Q: What does PBE+D3(BJ) give for In₂TeSe [R3m]?
A: The bulk modulus B0 is 25 GPa.

Task: estimate the HSE06@PBE result for CsO [Immm].
Answer: computed energy gap 3.44 eV

Q: What does PBE give for w-BN [P63mc]?
A: The computed minimum direct band gap is 8.301 eV.
As measured, BN (hexagonal (layered), P63/mmc) has a smallest direct gap of 6.42 eV (film, 300 K, photocurrent excitation spectroscopy).

Q: What does PBEsol give for CaCoOSe [Cmcm]?
A: The computed energy gap is 0.00 eV.

Q: What does r²SCAN give for FeB-type TiSi [Pnma] (+3% uniaxial strain along [010]) (remark: without LO-TO splitting)?
A: The ω_max(Γ) is 440 1/cm.

Q: What does PBE give for a 2D sheet of ScInSe₂Te (remark: doubtful)?
A: The E_vac − E_VBM is 5.20 eV.

Q: What does PBEsol give for Ti2HfCN2 [Immm]?
A: The formation energy is -1.63 eV per atom.

Q: What does PBE give for CuInGeS₄ [I-4]?
A: The directional harmonic mean hole mass ⟨1/mh*⟩⁻¹ is 0.513 m_e.